Formula, Space group, Theory, Volume [Å³ per atom], lab value
NaCaBN2, Cmcm, HSE06, 13.5, -
TcO2·2H2O, C2/c, r2SCAN, 7.8, -
AgBaYTe3, Cmcm, PBE, 32.9, volume = 31.42 Å³/atom (diffraction)
BaGe, Cmcm, PBE, 33.5, volume = 32.45 Å³/atom (diffraction)
BeSiN2, Pmc2_1, HSE06, 8.2, BeSiN2 (Pna21): volume = 8.36 Å³/atom (diffraction)
Mn2CoGa, Imm2, r2SCAN, 13.1, -
BaSr2Ti2N5, I4/mmm, r2SCAN, 16.2, -
Ge2SeS, P21/m, vdW-DF3-opt2, 22.1, -
CsLiHgS2, Cmme, r2SCAN+rVV10, 26.9, -
Cs2RuI6, I4/mmm, r2SCAN+rVV10, 40.3, -
Sr2Ca, P-3m1, r2SCAN+rVV10, 51.3, -
Sr2NbMoO6, P4/mcc, r2SCAN, 12.9, -